Simulation summary

[GGA-PBEsol] Nb4Mo2Co7 (R3m): total magnetic moment per atom = 0.08 Bohr magnetons per atom
[HSE] RuCo2NiRhAl5 (Amm2): electron spin polarization in an energy window around EF = 15.84 %, largest single-site spin moment (m_max) = 1.244 μB
[MGGAC] IrCu5 (R32), -2.25% biaxial strain in the (10-10) plane: D(E) averaged from about 0.2 eV below to about 0.2 eV above EF = 0.406 states/eV per atom
[HSE06+D3(BJ)] C13H10N4S5 (C2), at 2 GPa: computed min. direct gap = 0.979 eV
[GGA-PBEsol] CdCu4O5 (I4/mmm): enthalpy of formation = -0.56 eV per atom
[GGA-PBEsol] Ga2ZrO5 (Cmcm): electron effective mass = 0.38 m_e
[HSE] Cu2ZnSiS4 (Pc): length of lattice vector a = 6.147 Å, length of lattice vector b = 6.413 Å, lattice constant c = 9.655 Å, crystal density = 3.943 g/cc, mean nearest-neighbor separation = 2.206 Å, conventional-cell β = 129.5 degrees [measured: a = 6.134 Å (synchrotron powder X-ray diffraction, on the paper's own axes); Cu2ZnSiS4 (β, orthorhombic): density 3.981 g/cm³ (180 K, X-ray density)]
[GGA-PBEsol] KTlI2 (R-3m): electron effective mass = 0.39 m_e